formula & symmetry & system & method & remark & result & observed \\
\hline
SrRhNiSb2 & P4/nmm & - & MACE-MPA-0 (machine-learned potential) & - & volume per atom 21.7 Å³ per atom & - \\
Sc3RuPt2 & P4/mmm & - & MS-B86bl & - & electronic DOS in a window of about ±0.4 eV centered on the Fermi energy 0.399 states/eV per atom & - \\
Ag1 Cu4 Ir1 Ni1 & Cm, #8 & - & GGA-PBEsol & - & volume per atom 12.4 Å³ per atom & - \\
Ba1 Ir1 O6 Pt1 & P312, #149 & neutral platinum self-interstitial, 27-site supercell, all Δμ = 0 relative to the elemental phases & r²SCAN & - & formation energy 0.09 eV & - \\
Sc3Cu2 & P4/mmm & (101) surface, 12.6 Å film & HSE & - & electronic DOS in a window of about ±0.2 eV centered on the Fermi energy 0.616 states/eV per atom & - \\
Pd1 Ta1 & P4/nmm, #129 & calcium on the tantalum site, 1 out of 16 & HSE & - & energy of substitution 1.46 eV & - \\
Mg1 Pb3 S3 Se1 & R3m, #160 & - & HSE & - & calculated widest gap in the density of states around E$_F$ 0.739 eV; calculated energy gap between occupied and unoccupied states 0.739 eV & - \\
N1 Ti3 Zn1 (10-10) & P6$_3$/mmc, #194 & d$_{slab}$ = 9.8 Å & HSE & - & WF 4.39 eV & - \\
ordered Hf$_{0.5}$Ti$_{0.5}$Te$_{1.5}$Se$_{0.5}$ & P1, #1 & - & rev-vdW-DF2 & - & unit-cell edge length a 3.779 Å; unit-cell parameter b 6.555 Å; unit-cell edge length c 7.648 Å; theoretical density 6.983 g cm⁻³; average nearest-neighbour interatomic distance 2.699 Å; Te–neighbour distance averaged over the 3 closest atoms 2.837 Å & - \\
Co1 Fe3 Ti6 Zn2 & I4mm, #107 & - & PET-OMat-S (machine-learned potential) & - & shear modulus (VRH average) 61.25 GPa; Hill Young's modulus E$_H$ 160.4 GPa; maximum zone-centre phonon frequency ω$_{max}$ of the modelled cell 318.0 cm-1; Poisson's ratio from the Hill-averaged bulk and shear moduli 0.310; longitudinal wave speed c$_L$ in a polycrystal 5.869 km s⁻¹; transverse acoustic velocity v$_T$ in polycrystalline form 3.082 km s⁻¹ & - \\
tantalum disilicide & P3$_2$12, #153 & palladium on the silicon site, 1 out of 18 & HSE & - & electronic DOS in a window of about ±0.4 eV centered on the Fermi energy 0.238 states/eV per atom & - \\
Al1 F5 V1 & Immm, #71 & - & HSEsol & - & magnetic moment per atom 0.43 μ_B/atom & - \\
KBaSb & P31m & Sn substituting for Sb (next to 3 Ba and 6 K), 1 in 18 & DD-r²SCANH & - & calculated widest gap in the density of states around E$_F$ 1.390 eV; calculated energy gap between occupied and unoccupied states 1.390 eV; total spin moment per cell 1 Bohr magnetons; largest atomic spin magnetic moment 0.517 Bohr magnetons & - \\
L21 Co$_2$FeSi & - & - & r²SCAN & - & electronic DOS in a window of about ±0.4 eV centered on the Fermi energy 0.311 states/eV per atom; electron spin polarization in an energy window around E$_F$ -11.09 %; largest atomic spin magnetic moment 3.124 Bohr magnetons & ordered moment 2.6 μB (L2_1 full Heusler, for Fe, 300 K, XMCD at L2) \\
Ga1 Ni2 Y1 & P6$_3$/mmc, #194 & - & GGA-PBEsol & without LO-TO splitting & highest phonon wavenumber at q = 0 (without LO–TO splitting) 256 cm-1 & - \\
Nb1 Ru6 Ta2 Ti3 & I4mm, #107 & neutral titanium vacancy defect (site 3 of 3), 24-atom supercell & HSE & - & electronic DOS in a window of about ±0.4 eV centered on the Fermi energy 0.311 states/eV per atom & - \\
Nb1 O8 Ti3 & Pmm2, #25 & neutral niobium on the titanium site (site 3 of 3), 24-atom supercell & r²SCAN & - & electronic DOS in a window of about ±0.4 eV centered on the Fermi energy 0.511 states/eV per atom & - \\
Y4Ru3Ni & - & (100) film, about 7 Å thick ({110} on the underlying cubic axes), with Pd for the outermost Ni & HSE & - & WF 3.76 eV & - \\
SbTe & P-3m1 & Ta substituting for Sb (site 1 of 3), 1 in 18 & rev-vdW-DF2 & doubtful: the moment doesn't fit the electron count, so bands are partly filled on this k-mesh & calculated energy gap between occupied and unoccupied states 0.000 eV & - \\
Cd1 Cu2 Se2 Si1 Te2 & C2, #5 & - & HSE & - & calculated widest gap in the density of states around E$_F$ 1.235 eV; calculated energy gap between occupied and unoccupied states 1.235 eV & - \\
Ag1 Au8 In2 & Immm, #71 & - & optPBE-vdW & - & electronic DOS in a window of about ±0.4 eV centered on the Fermi energy 0.331 states/eV per atom & - \\
Pt3 Rh1 & I4/mmm, #139 & iron on the rhodium site, 1 out of 8 & HSE & doubtful & energy of substitution -4.39 eV & - \\
Mg3 Se2 Te1 & Cc, #9 & - & HSE & - & calculated minimum direct band gap 3.209 eV & - \\
Ga1 Mg3 & P-6m2, #187 & - & OFR2 & - & electronic DOS in a window of about ±0.2 eV centered on the Fermi energy 0.371 states/eV per atom & - \\
Ni6BSi2 & P31m & Ga substituting for Si, 1 in 6 & optB88-vdW & - & electronic DOS in a window of about ±0.4 eV centered on the Fermi energy 0.504 states/eV per atom & - \\
Hf6 Se5 Te7 & Pm, #6 & - & r²SCAN+D3(BJ) & - & volume per atom 28.9 Å³ per atom & - \\
Pd2 Pt9 Sb1 & P4/mmm, #123 & neutral palladium vacancy defect, 24-atom supercell & r²SCAN & - & electronic DOS in a window of about ±0.4 eV centered on the Fermi energy 1.045 states/eV per atom & - \\
Co4 Zn1 (101) & I4/m, #87 & d$_{slab}$ = 8.9 Å & HISS & doubtful: the cells may be in different spin or electronic states, so their differences needn't come from the stated change & magnetic moment per atom 1.47 μ_B/atom & - \\
Al1 B1 Ga1 N3 & P2$_1$, #4 & neutral aluminum vacancy defect, 36-site supercell, all Δμ = 0 relative to the elemental phases & HSE & doubtful: it includes the strain energy of another functional's geometry & formation energy 8.43 eV & - \\
MnPdTe4 & C2/m & (010) surface, 4.0 Å film & HLE17 & - & electronic DOS in a window of about ±0.2 eV centered on the Fermi energy 0.706 states/eV per atom; electron spin polarization in an energy window around E$_F$ 7.16 %; largest atomic spin magnetic moment 4.096 Bohr magnetons & - \\
Ta5V2C7 & R-3m & - & GAM & doubtful: it includes the strain energy of another functional's geometry & heat of formation 0.01 eV per atom & - \\
Ag6 Cu1 La4 Ni1 & Fmm2, #42 & - & r²SCAN & doubtful: the cell and its end members may not have kept one structure & mixing energy relative to La$_2$Ag$_3$Cu and La$_2$Ag$_3$Ni in the Pmm2 structure 0.816 meV atom⁻¹ & - \\